{"compound": "Ti2Ga2Al", "space_group": "P4/m", "method": "r²SCAN", "E_form [eV/atom]": -0.5}
{"compound": "rhombohedral In2 Sc1 Te4", "space_group": "R-3m", "method": "rev-vdW-DF2", "E_form [eV/atom]": -0.6}
{"compound": "monoclinic Bi1 Rh1 Sb1", "space_group": "P21/c", "method": "r²SCAN", "E_form [eV/atom]": -0.4}
{"compound": "orthorhombic In1 N1 Y2", "space_group": "Cmcm", "method": "r²SCAN", "E_form [eV/atom]": -1.2}
{"compound": "C16 Zr2Ni", "method": "r2SCAN+rVV10", "E_form [eV/atom]": -0.3, "observed": "formation enthalpy = -93.5 kJ/mol, or -0.323 eV per atom (by direct synthesis calorimetry)"}
{"compound": "tetragonal Ca1 Mg6 Y1", "space_group": "P4/mmm", "method": "r²SCAN", "E_form [eV/atom]": -0.1}
{"compound": "monoclinic Li1 O6 Ti3", "space_group": "Cm", "method": "r²SCAN", "E_form [eV/atom]": -3.2}
{"compound": "orthorhombic Se1 Si1", "space_group": "Cmc21", "method": "optB86b-vdW", "E_form [eV/atom]": -0.3}
{"compound": "Mg4CdSe5", "space_group": "P3m1", "method": "r²SCAN", "E_form [eV/atom]": -1.3}
{"compound": "rhombohedral Gd1 O2 Sc1", "space_group": "R-3m", "method": "r²SCAN", "E_form [eV/atom]": -3.1}
{"compound": "orthorhombic Fe1 Si1 Zr1", "space_group": "Pnma", "method": "r2SCAN+rVV10", "E_form [eV/atom]": -0.7}
{"compound": "triclinic Ag8 As8 Cr1 O32 Sr7", "space_group": "P1", "method": "HSE06", "E_form [eV/atom]": -1.7}